First-principles data

MgCd$_{4}$S$_{4}$Se (space group R3m), +2.4% (11$\bar{2}$0) biaxial strain
functional: r²SCAN
unit cell dimension c: 52.25 Å
theoretical density: 4.327 g/cm³
avg. NN distance r$_{NN}$: 2.549 Å
shortest Cd–neighbor distance in the first coordination shell: 2.563 Å
longest Cd–X distance (X = first-shell neighbor): 2.681 Å
strain perpendicular to the (11$\bar{2}$0) plane: -2.239 %

ZrAs$_{2}$O$_{6}$F$_{2}$ (space group P$\bar{3}$m1), at 2 GPa
functional: HSE06+D3
remark: doubtful: two programs disagree under rVV10
unit cell dimension c: 5.413 Å
dilatation ΔV/V: -10.62 %

Fe$_{3}$N$_{2}$ (space group I4/mmm), uniaxial strain ∥ [100]: -0.75%
functional: r²SCAN
remark: not the ground state; doubtful: the cells may be in different spin or electronic states, so their differences needn't come from the stated change
unit cell dimension c: 11.70 Å
theoretical density: 6.655 g/cm³
avg. NN distance r$_{NN}$: 1.930 Å
shortest Fe–neighbor distance in the first coordination shell: 1.855 Å
longest Fe–X distance (X = first-shell neighbor): 2.106 Å
mean transverse normal strain: -0.001 %

γ-GaSe, uniaxial strain ∥ [1$\bar{1}$00]: -1%
functional: HSE06+D3
unit cell dimension c: 24.54 Å
theoretical density: 4.970 g/cm³
avg. NN distance r$_{NN}$: 2.448 Å
shortest Ga–neighbor distance in the first coordination shell: 2.448 Å
longest Ga–X distance (X = first-shell neighbor): 2.456 Å
mean transverse normal strain: 0.009 %
experimental value: unstrained GaSe (3-layer polytype, R3m): a = 3.75, c = 24 Å; unstrained GaSe (hexagonal, layered): density = 5.03 g/cm³